Calculated properties

1. cubic Cr6PdPtN2 (space group Fm-3m): DFT-PBEsol bulk modulus 296 GPa
2. trigonal LaInAlGe2 (space group P3m1): PET-OMAD-S (machine-learned potential) shear modulus (Hill average) 26.44 GPa, Young's modulus (Hill average) 69.56 GPa, elastic constant C11 92.39 GPa, elastic constant C12 46.32 GPa, elastic constant C13 48.16 GPa, elastic constant C33 96.10 GPa
3. trigonal InAl5AsSb5 (space group P3m1), at 3 gigapascals: DFT-HSE06 lattice constant a 4.288 Å, lattice constant c 20.96 Å, density 4.645 g/cm³, mean distance to the nearest neighbour 2.592 Å, shortest distance from Al to its first shell of neighbours 2.423 Å, longest distance from Al to its first shell of neighbours 2.629 Å
4. tetragonal CaPd2PSi (space group I4mm): MACE-MPA-0 (machine-learned potential) energy of formation -0.84 eV per atom
5. tetragonal Pb3S2Se (space group I4/mmm), at 4 gigapascals: DFT-PBEsol volume 25.0 Å³ per atom
6. Li4OBr2 (space group I4/mmm): PBEsol+D3 (remark: without LO-TO splitting) top optical phonon 570 cm⁻¹
7. tetragonal K2ZnGeO4 (space group I-4), using the K2CdGeO4 cell parameters: DFT-PBEsol static permittivity 17.3
8. trigonal Mg4CdZnO6 (space group P-3m1): DFT-r2SCAN mean electron mass 0.45 electron masses
9. tetragonal scheelite BiVO4 (space group I4_1/a), (001) plane strained biaxially by +2%: DFT-PBEsol (remark: without LO-TO splitting) top optical phonon 796 cm⁻¹ [observed: unstrained BiVO4 (monoclinic scheelite (clinobisvanite), C2/c): highest zone-centre phonon = 826 cm⁻¹ (powder, Raman spectroscopy)]
10. rhombohedral Zr2Ti3Al (space group R-3m): DFT-r2SCAN density of states within about 0.2 eV of the Fermi level 1.641 states/eV per atom, Drude plasma energy (mean over directions) 2.857 eV, Drude plasma energy (in the basal plane) 2.690 eV, resistivity times mean free path, ρλ (mean over directions) 13.20 10⁻¹⁶ Ω m², resistivity times mean free path, ρλ (in the basal plane) 14.59 10⁻¹⁶ Ω m²
11. orthorhombic Ga2Se3 (space group Pnma), using the Sb2Se3 cell parameters: DFT-HSE06 computed smallest direct gap 1.488 eV [observed: unstrained Ga2Se3 (α, sphalerite, F-43m): smallest direct gap = 2.1 eV]
12. hexagonal KInSi (space group P-6m2), using the KGaSi cell parameters: DFT (LDA) density of states within about 0.2 eV of the Fermi level 0.208 states/eV per atom, mean Fermi velocity 3.717 10⁵ m/s
13. trigonal CrTi2SiC4 (space group P3m1): r²SCAN+rVV10 volume 11.8 Å³ per atom
14. tetragonal Sc4BiSb3Se4 (space group I4mm): HISS computed band gap 0.00 eV
15. cubic Al3Ge (space group Fm-3m): SCAN+rVV10 energy of formation 0.11 eV per atom
16. cubic Nb3AuN (space group Pm-3m): r²SCAN+D3(BJ)-ATM+SOC energy of formation -0.65 eV per atom
17. orthorhombic Li3SbSe2Te2 (space group Cmm2): DFT-HSE06 (remark: without LO-TO splitting) top optical phonon 348 cm⁻¹
18. triclinic ordered Si0.75Ge0.25TeI (space group P1), (010) plane strained biaxially by -1.5%: r²SCAN+D3(BJ) computed band gap 0.98 eV
19. triclinic ordered Al0.5Ga1.5STe2 (space group P1): DFT-r2SCAN mean electron mass 0.32 electron masses
20. tetragonal ordered GaAs0.6Sb0.4 (space group I-4m2), using the In5As3Sb2 cell parameters: DFT-HSE06 computed band gap 0.00 eV [observed: GaAs0.6Sb0.4 (alloy, F-43m): band gap = 0.95 eV (298 K, E0 transition; flash-evaporated films and bulk samples, optical measurement)]
21. monoclinic AlGa2NO7 (space group Cm): DFT-HSE06 computed band gap 4.29 eV
22. tetragonal ordered Ba0.5Sr0.5La2ZnO5 (space group I422): DFT-PBEsol mean electronic relative permittivity 4.843, long-wavelength refractive index (mean over directions) 2.201, birefringence (extraordinary less ordinary index) -0.039
23. SiO2 (space group C2221), +2.4% shear strain between [100] and [010]: DFT-r2SCAN lowest optical phonon at the zone centre (negative if imaginary) 53.50 cm⁻¹, mean electronic relative permittivity 2.154, long-wavelength refractive index (mean over directions) 1.468 [observed: unstrained SiO2 (amorphous, fused silica glass): refractive index = 1.458 (at 589 nm); unstrained SiO2 (α-quartz, P3121): electronic permittivity = 2.4]
24. Ga2TeS (space group P63mc), at 3 GPa: r²SCAN+D3(BJ) (remark: without LO-TO splitting) top optical phonon 329 cm⁻¹